First-principles data

Formula  Space group  Case  Method  Remark  Maximum zone-center phonon frequency (no LO-TO splitting) [cm-1]  observed
InAg₂Bi  Pmmn  -  DFT (PBEsol)  without LO-TO splitting  170  -
AgNCO  Cmcm  +1.6% (010) biaxial strain, out-of-plane dimension fixed  MACE-MPA-0+D3(BJ) (machine-learned potential)  without LO-TO splitting  2027  -
Au₄Cu₃  I4/mmm  -  EAM (force field)  doubtful: it relaxed to a cell whose proportions differ from the given one's by over 8%; without LO-TO splitting  206  -
TaIrCoNi  I-4m2  on the lattice of TaIrPtNi  MACE-MPA-0 (machine-learned potential)  without LO-TO splitting  161  -
NdOs₂Al₂B  P4/mmm  -  PET-OMat-S (machine-learned potential)  without LO-TO splitting  619  -
thortveitite-type In₂Si₂O₇  -  +2% axial strain in the [001] direction  DFT (PBEsol)  without LO-TO splitting  1114  unstrained In2Si2O7 (C2/m): highest zone-centre phonon 1175 cm⁻¹ (infrared spectroscopy)
Sr₄PBiO  I4mm  -  r2SCAN+D3(BJ)-ATM  without LO-TO splitting  330  -
BeZnSeTe  R3m  +4.5% uniaxial strain along [1-100]  DFT (PBEsol)  without LO-TO splitting  514  -